A Pt atom occupying a Pd lattice site (PtPd) in Mg$_{2}$YPd in Cmcm (1 in 6) was studied in BEEF-vdW, where its density of states N(E) averaged over approximately E$_{F}$ ± 0.4 eV equals 0.584 states/eV per atom.
Ba2IrCu in R3m was studied in MVS, where its density of states N(E) averaged over approximately E$_{F}$ ± 0.4 eV equals 0.650 states/eV per atom.
A neutral Ru vacancy defect (VRu) (next to 2 Rh and 10 Ru) in Ru$_{5}$Rh in R32 (24-atom cell) was studied in HSE06 hybrid DFT, where its density of states N(E) averaged over approximately E$_{F}$ ± 0.4 eV equals 0.759 states/eV per atom.
A neutral Ir antisite on the Ti site (IrTi) in Ti$_{2}$Ir$_{6}$B in P4/mmm (36-atom cell) was studied in DFT (PBEsol), where its density of states N(E) averaged over approximately E$_{F}$ ± 0.4 eV equals 0.598 states/eV per atom.
A neutral Ba vacancy defect (VBa) in Ba$_{2}$MgGa$_{4}$Al$_{3}$ in P-4m2 (30-atom cell) was studied in r²SCAN+SOC, where its density of states N(E) averaged over approximately E$_{F}$ ± 0.4 eV equals 0.347 states/eV per atom.
A neutral Cu vacancy defect (VCu) in TaNi$_{4}$Cu in F-43m (24-atom cell) was studied in r²SCAN+SOC, where its density of states N(E) averaged over approximately E$_{F}$ ± 0.4 eV equals 0.698 states/eV per atom.
Within BLYP, a neutral Ge vacancy (next to 5 Ge, 3 Mo and 2 W) in WMoGe4 in Cmmm (36-atom cell) is found to have a density of states N(E) averaged over approximately E$_{F}$ ± 0.4 eV of 0.368 states/eV per atom.
A Co atom occupying a Ru lattice site (CoRu) (site 2 of 4) in Ru$_{7}$Ni$_{3}$ in P-6m2 (14.3% Co) was studied in BLYP, where its density of states N(E) averaged over approximately E$_{F}$ ± 0.4 eV equals 1.375 states/eV per atom, its spin polarization near E$_{F}$ equals -13.02 %, its M$_{tot}$ per cell equals 2.001 μ_B and its largest local magnetic moment (spin contribution) equals 1.166 μ_B.
A neutral Nb antisite on the Rh site (NbRh) in Nb$_{2}$Mn$_{3}$Rh in P6$_{3}$/mmc (36-atom cell) was studied in HSE12s, where its density of states N(E) averaged over approximately E$_{F}$ ± 0.4 eV equals 0.721 states/eV per atom.
A Cl atom occupying a Ga lattice site (ClGa) in h-GaTe (1 in 16) was studied in HSE06+D3(BJ), where its density of states N(E) averaged over approximately E$_{F}$ ± 0.4 eV equals 0.146 states/eV per atom.
Within r²SCAN+SOC, a N atom occupying a C lattice site (NC) (site 1 of 3) in Zr$_{6}$C$_{5}$ in C2/m (1 in 15) is found to have a density of states N(E) averaged over approximately E$_{F}$ ± 0.4 eV of 0.265 states/eV per atom.
P substituting for C in UB2C in R-3m (1 in 6) was studied in BEEF-vdW, where its density of states N(E) averaged over approximately E$_{F}$ ± 0.4 eV equals 0.896 states/eV per atom, its spin polarization near E$_{F}$ equals 43.79 %, its M$_{tot}$ per cell equals 10.2 μ_B and its largest local magnetic moment (spin contribution) equals 1.838 μ_B.
Within HSE06 hybrid DFT, an Au atom occupying a Pt lattice site (AuPt) in Hf$_{5}$Co$_{2}$Pt in Fmmm (1 in 4) (remark: doubtful: it relaxed to a cell whose proportions differ from the given one's by over 8%) is found to have a density of states N(E) averaged over approximately E$_{F}$ ± 0.4 eV of 0.714 states/eV per atom.
A Sc atom occupying a Rh lattice site (ScRh) in CsCl-type RhAl (1 in 16) was studied in DFT (PBEsol), where its density of states N(E) averaged over approximately E$_{F}$ ± 0.4 eV equals 0.371 states/eV per atom.
In experiments on UBi (Fm-3m), the ordered moment is 3 μB (for U). Within DFT-LDA, UBi in Fm-3m is found to have a density of states N(E) averaged over approximately E$_{F}$ ± 0.4 eV of 3.657 states/eV per atom, a spin polarization near E$_{F}$ of 84.75 % and a largest local magnetic moment (spin contribution) of 2.308 μ_B.
Within DFT (PBEsol), Si$_{8}$Ge$_{5}$CSn$_{2}$ in Pm is found to have a density of states N(E) averaged over approximately E$_{F}$ ± 0.4 eV of 0.140 states/eV per atom and an energy relative to the composition-weighted average of Si$_{4}$C$_{3}$Sn and Si$_{4}$Ge$_{3}$Sn in their R3m forms of 107.1 meV/atom.
FeCuSb$_{2}$Te$_{2}$ in Pmc2$_{1}$ was studied in DFT (PBEsol) (remark: not the ground state), where its density of states N(E) averaged over approximately E$_{F}$ ± 0.4 eV equals 0.639 states/eV per atom, its spin polarization near E$_{F}$ equals -57.64 %, its modulus of rigidity (Hill average) equals 15.68 GPa, its E$_{VRH}$ equals 42.42 GPa, its ω$_{max}$(Γ) of the simulation cell equals 237.1 cm^-1 and its largest local magnetic moment (spin contribution) equals 2.389 μ_B.
Within DFT (PBEsol), a Cd atom occupying an Al lattice site (CdAl) in Nb$_{2}$Mo$_{2}$AlC$_{3}$ in P6$_{3}$/mmc (25% Cd) is found to have a density of states N(E) averaged over approximately E$_{F}$ ± 0.4 eV of 0.433 states/eV per atom.
Sn substituting for Ag in B11 TiAg in P4/nmm (1 in 16) was studied in HSE06 hybrid DFT, where its density of states N(E) averaged over approximately E$_{F}$ ± 0.4 eV equals 0.349 states/eV per atom.
Within r2SCAN meta-GGA, an As atom occupying a Ti lattice site (AsTi) (site 2 of 2) in D024 TiPd$_{3}$ in P6$_{3}$/mmc (25% As) is found to have a density of states N(E) averaged over approximately E$_{F}$ ± 0.4 eV of 0.488 states/eV per atom.
Within DFT (PBEsol), a neutral Rh-on-Te antisite (site 1 of 2) in La4RhPtTe2 in P2/m (32-atom cell) is found to have a density of states N(E) averaged over approximately E$_{F}$ ± 0.4 eV of 0.605 states/eV per atom.
An In atom occupying a Pd lattice site (InPd) in Pd$_{2}$Sn$_{3}$ in P6$_{3}$/mmc (1 in 12) was studied in DFT (PBEsol), where its density of states N(E) averaged over approximately E$_{F}$ ± 0.4 eV equals 0.382 states/eV per atom.
Within HISS, a neutral Zr antisite on the Ti site (ZrTi) (site 2 of 2) in ordered Zr$_{0.5}$Ti$_{0.5}$N in P-3m1 (48-atom cell) is found to have a density of states N(E) averaged over approximately E$_{F}$ ± 0.4 eV of 0.289 states/eV per atom.
Within r2SCAN meta-GGA, a Cd atom occupying a Ni lattice site (CdNi) (site 2 of 2) in MgNi$_{2}$SbO$_{6}$ in R3 (1 in 8) is found to have a density of states N(E) averaged over approximately E$_{F}$ ± 0.4 eV of 0.173 states/eV per atom, a spin polarization near E$_{F}$ of 99.35 %, a M$_{tot}$ per cell of 10 μ_B and a largest local magnetic moment (spin contribution) of 1.539 μ_B.
USb2 in P4/nmm was studied in r2SCAN meta-GGA (remark: doubtful: the cells may be in different spin or electronic states, so their differences needn't come from the stated change), where its density of states N(E) averaged over approximately E$_{F}$ ± 0.4 eV equals 1.358 states/eV per atom.
Within r²SCAN+D3(BJ), SrMg$_{2}$Cu$_{2}$Sn$_{2}$ in R-3m is found to have a density of states N(E) averaged over approximately E$_{F}$ ± 0.4 eV of 0.224 states/eV per atom.
A Si atom occupying a Bi lattice site (SiBi) in Ag$_{4}$BiSb in F-43m (1 in 4) was studied in mBEEF, where its density of states N(E) averaged over approximately E$_{F}$ ± 0.4 eV equals 0.399 states/eV per atom.
NiAs-type TiSe in P6$_{3}$/mmc was studied in AM05, where its density of states N(E) averaged over approximately E$_{F}$ ± 0.4 eV equals 0.703 states/eV per atom.
Within HSEsol, a neutral Al antisite on the Ir site (AlIr) in Ti$_{2}$IrNiCu$_{2}$Al$_{2}$ in P-4m2 (32-atom cell) is found to have a density of states N(E) averaged over approximately E$_{F}$ ± 0.4 eV of 0.303 states/eV per atom.
VCoPtPd in I-4m2 was studied in r2SCAN meta-GGA (remark: doubtful), where its density of states N(E) averaged over approximately E$_{F}$ ± 0.4 eV equals 0.671 states/eV per atom, its spin polarization near E$_{F}$ equals -54.37 % and its largest local magnetic moment (spin contribution) equals 1.879 μ_B.
Within v2-sregTM, MnIr$_{3}$Al$_{2}$ in P4/mmm is found to have a density of states N(E) averaged over approximately E$_{F}$ ± 0.4 eV of 0.393 states/eV per atom and a largest local magnetic moment (spin contribution) of 3.525 μ_B.
Within MS-B86bl, a Pb atom occupying a Si lattice site (PbSi) (site 1 of 2) in Pt$_{2}$Si in P31m (1 in 9) is found to have a density of states N(E) averaged over approximately E$_{F}$ ± 0.4 eV of 0.193 states/eV per atom.